crystal & symmetry & system & functional & remark & E_vac − E_VBM [eV] & experimental value \\
\hline
monoclinic InGa3Se4 & P21/m, #11 & sheet, 3 ML & r2SCAN+D4 & doubtful & 5.58 & - \\
monoclinic Bi5SbTe9 & Cm, #8 & sheet, 1 monolayer & rVV10 & - & 5.43 & - \\
SiO2 & C2221 & (110) surface, 4.4 Å film & DFT-r2SCAN & - & 8.77 & SiO2 (amorphous): ionisation energy 9.4 eV \\
MgScGaO4 & R3m & (11-20) surface, 8.2 Å film & DFT (LDA) & doubtful: the cells may differ in a second way, such as a distortion that only some of them made, so their differences needn't come from the stated change & 6.01 & - \\
rhombohedral Hg2AsI(11-20) & R3m, #160 & 6.7 Å thin film & DFT-r2SCAN & - & 5.58 & - \\
WMo2S6 & Cm & sheet, 2 layers & DFT-PBE & doubtful & 5.20 & - \\
PbF2 & - & (001) film, around 8 Å in thickness & DFT-HSE06 & - & 7.36 & - \\
chalcopyrite CdSnAs2(110) & I-42d, #122 & 8.7 Å thin film & DFT-r2SCAN & - & 5.17 & - \\
hexagonal BN & P-6m2, #187 & sheet, 3 ML & DFT-r2SCAN & - & 6.02 & - \\
Ge4TeSe3 & - & sheet & DFT-PBEsol & doubtful & 4.33 & - \\
wurtzite AlN(10-10) & - & 10.8 Å thin film & HSE06@PBE & - & 6.56 & AlN (P63mc): ionisation energy 9.5 eV (air-exposed epitaxial film, unchanged after sputter and anneal, synchrotron ARUPS) \\
2H-WS2 & P63/mmc & sheet, 2 layers & r2SCAN+D3(BJ) & - & 5.47 & WS2 (R3m): ionisation energy 5.74 eV (film, 1 layer) \\
MoSe2 & - & Fe-on-Mo substitution in a sheet, 25% Fe-doped & DFT-HSE06 & doubtful: the k-points may have missed a band edge, or a crossing of bands & 5.32 & - \\
rhombohedral GeTiO3 & R-3, #148 & sheet, 1 monolayer & DFT (LDA) & - & 5.89 & - \\
hexagonal InTe & P63/mmc, #194 & sheet, 2 ML & DFT-r2SCAN & - & 5.31 & - \\
rhombohedral SnGeSeTe(11-20) & R3m, #160 & 8.3 Å thin film & DFT (LDA) & - & 4.84 & - \\
3R-MoS2 & - & sheet, 5 ML & rev-vdW-DF2 & doubtful & 5.51 & MoS2 (2H monolayer, P63/mmc): ionisation energy 6.02 eV (monolayer, UPS) \\
rhombohedral In2GaAl2As5(11-20) & R3m, #160 & 8.4 Å thin film & DFT-PBE & - & 5.11 & - \\
SrCuSb & P63/mmc & (11-20) surface, 4.5 Å film & DFT-PBEsol & - & 3.89 & - \\
orthorhombic Sr2PdO3(001) & Immm, #71 & 12.7 Å thin film & DFT-PBEsol & - & 2.86 & - \\
Ga8TeSe3S4 & - & sheet & HSE06@PBE & doubtful & 6.08 & - \\
orthorhombic Ga2AlSb3(110) & C2221, #20 & 17.4 Å thin film & r2SCAN+D3(BJ)-ATM & - & 4.75 & - \\
zinc-blende GaP(110) & - & 5.8 Å thin film & PBE0@PBE & - & 6.19 & ionisation energy 6.01 eV ((110) face) \\
TeO3 & R-3c & (11-20) surface, 10.1 Å film & PBE+D4 & - & 8.68 & - \\
m-HfO2(010) & - & 5.2 Å thin film & DFT-PBE & - & 3.90 & - \\
monoclinic GaAl2As2Sb(010) & Cm, #8 & 6.3 Å thin film & DFT-PBE & - & 5.11 & - \\
Ta2O5 & Cmmm & (010) surface, 13.1 Å film & DFT-PBEsol & - & 5.67 & - \\
CaCd2As2 & P-3m1 & (11-20) surface, 4.4 Å film & WC & - & 4.69 & - \\
rhombohedral AgInAsI(11-20) & R3m, #160 & 4.3 Å thin film & DFT-PBE & - & 5.27 & - \\
orthorhombic WMoSe4 & Pmma, #51 & sheet, 2 ML & PBE+D3(BJ) & - & 5.00 & - \\
monoclinic ZrSnS2Se2 & Pm, #6 & sheet, 2 ML & DFT-HSE06 & doubtful & 6.43 & - \\
orthorhombic In2AlP2Sb(010) & Imm2, #44 & 8.5 Å thin film & DFT-PBE & - & 4.62 & - \\